Calculated properties

DFT-PBEsol run on Mo2S2SeTe in P2_1/m finished: average distance from the Mo site to its 6 nearest neighbors = 2.527 angstrom
DFT-PBEsol run on Co4SrBaP8 in P4/mmm, at 6 GPa finished: V/N = 16 Å³/atom
DFT (LDA) run on PdTi in P4/mmm finished: density of states within about 0.2 eV of the Fermi energy = 1.371 states/eV per atom, average Fermi velocity = 3.468 10⁵ m/s
SevenNet-l3i5 (machine-learned potential) run on CrHf4CN4 in I4mm finished: bulk modulus B_0 = 258 GPa
DFT-PBEsol run on GaCs2H4F in P4/mmm, on the lattice of Cs2AlH4F finished: strong-absorption onset (α = 10 μm⁻¹) = 3.559 eV, optical reflectance for 589 nm light = 10.78 %, n at 589 nm = 1.977, absorption index k at 589 nm = 0.013, n at 193 nm = 1.900, absorption index k at 193 nm = 0.735
EV93 run on Rh3Mn2In in P4/mmm, +1.6% uniaxial strain along [001] finished: net magnetization = 1.4 μB/atom
DFT-r2SCAN run on Co3Ir3Mo2 in Pm, +1% uniaxial strain along [100] finished: d_max from Ir to its first coordination shell = 2.798 angstrom, average lateral strain = -0.263 %
GW (G₀W₀@HSE06) run on Ag2CdSnSTe3 in Cm, Cm order with 67% unlike pairs finished: theoretical band gap E_g = 0.6 eV
DFT-r2SCAN run on InGa3As3Bi in R3m finished: formation energy = -0.2 eV atom⁻¹
DFT-PBEsol run on SnCdAsSb in Cc, +2% uniaxial strain along [001] finished: V/N = 31 Å³/atom
DFT-PBEsol run on C22H25Br2NO2S2Pb in P-1 (remark: doubtful) finished: harmonic mean of the directional hole effective masses = 4.094 m_e
SevenNet-0 (machine-learned potential) run on CuBa2Br6 in I4/mmm (remark: without LO-TO splitting) finished: highest-frequency Γ mode without LO–TO splitting = 244 cm-1
DFT-r2SCAN run on wurtzite aluminium nitride in P6_3mc, +1.12% shear strain between [11-20] and [1-100] finished: theoretical band gap E_g = 4.9 eV; vs experiment: unstrained AlN (hexagonal, P63mc): band gap 6.28 eV (0 K)
DFT-PBEsol run on Pd2Mn in Cmcm (remark: not the ground state) finished: lowest ω_opt(Γ) (< 0 if imaginary) = 45.97 cm-1
PET-MAD-S 1.6 (machine-learned potential) run on SnPbK2GeTe4 in Cm finished: lowest ω_opt(Γ) (< 0 if imaginary) = 41.83 cm-1
DFT-PBEsol run on Hf2Cu2GaSiAs2 in P-4m2 finished: formation energy = -0.6 eV atom⁻¹
PET-OMAD-S+D3(BJ) (machine-learned potential) run on C10H22MgN4O16P4 in P-1 finished: V/N = 9 Å³/atom; vs experiment: volume 9.42 Å³/atom (294 K, diffraction)
PBEsol+D3(BJ) run on SnS2, sheet, +1% biaxial strain in its plane finished: EA = 5.3 eV
DFT-HSE06 run on Tl2LiCrH6 in P-3m1 finished: theoretical band gap E_g = 1.2 eV
LAK run on HfCs2ClBr5 in I4mm, on the lattice of Cs2TiClBr5 finished: theoretical band gap E_g = 3.8 eV
HSE06+BSE run on Y2C3N6 in C2/m finished: E_b (lowest direct exciton) = 0.812 eV, E_opt (first bright exciton) = 2.972 eV, BSE refractive index at 589 nm = 2.200
TPSS run on VHf3O8 in P-4m2 finished: maximum atom-resolved spin moment = 1.040 μB
PET-MAD-S 1.6 (machine-learned potential) run on Al3B2N3As2 in R3m (remark: without LO-TO splitting) finished: highest-frequency Γ mode without LO–TO splitting = 971 cm-1
LAK run on Zn3NiMn2 in P4/mmm finished: net magnetization = 1.2 μB/atom
WC run on NbBiPb2O6 in C2/m finished: harmonic mean of the directional hole effective masses = 0.494 m_e
SCAN0 run on LiGeBiS3 in P3m1 finished: theoretical smallest direct gap = 2.432 eV
r2SCAN+D3(BJ) run on C5H7N3O3 in P21/c, at 4 GPa (remark: doubtful: two programs disagree under rVV10) finished: b-axis length = 15.00 angstrom
DFT-r2SCAN run on Cu3Ni3Ir in I4mm finished: density of states within about 0.2 eV of the Fermi energy = 0.887 states/eV per atom, spin polarization near the Fermi level = -40.49 %, maximum atom-resolved spin moment = 0.751 μB
DFT-r2SCAN run on Ta5WMo4 in P4/mmm finished: V/N = 17 Å³/atom
DFT-r2SCAN run on Zn2BePbS4 in P3m1 finished: V/N = 21 Å³/atom
DFT-PBEsol run on Hf2AgN3 in P-3m1, on the lattice of NaHf2N3 finished: electron effective mass = 0.59 m_e
DFT-PBEsol run on Al5CoIr4 in P4/mmm, +2.4% biaxial strain in the (001) plane finished: net magnetization = 0.0 μB/atom